Computed values

CrCo₂CuN (P4/mmm), fixed CrCo₂PdN cell by r2SCAN => net magnetic moment 1.18 μB/atom
BiTaO4 (Cmc21) by PBEsol => calculated band gap 2.73 eV; vs experiment: BiTaO4 (phase not stated): band gap = 2.7 eV
gallium(II) sulfide (R3̄m) by HSE06+D3 => lattice constant a 3.592 Å, lattice constant c 23.70 Å, density 3.830 g/cm³, mean distance to the nearest neighbour 2.329 Å, shortest distance from Ga to its first shell of neighbours 2.329 Å, longest distance from Ga to its first shell of neighbours 2.449 Å; vs experiment: a = 3.605, c = 23.45 Å (3-layer polytype, powder X-ray diffraction); GaS (P63/mmc): density = 3.86 g/cm³ (298 K)
TiFe₄Ir (F4̄3m), up-up-down-down antiferromagnetic order by PBEsol => net magnetic moment 0.00 μB/atom
Mn₂IrRu₂PtAl₂ (P4̄m2), fixed Mn₂IrCo₂PtAl₂ cell by PBEsol => bulk modulus 300 GPa
lutetium dodecaboride (Fm3̄m) by PBEsol (remark: doubtful) => mean distance to the nearest neighbour 1.779 Å, lattice constant a 7.415 Å, mean distance from the Lu site to its 24 nearest neighbours 2.755 Å; vs experiment: a = 7.464 Å (UB12 type)
MoO3 (Cmcm), +1% uniaxial strain along [010], other dimensions held by r2SCAN+rVV10 => energy relative to the unstrained cell -0.026 meV/atom, uniaxial stress, positive in tension 0.380 GPa
chromium titanium aluminum carbide (P6₃/mmc), under uniaxial strain of +2% in the [0001] direction by PBEsol => net magnetic moment 0.19 μB/atom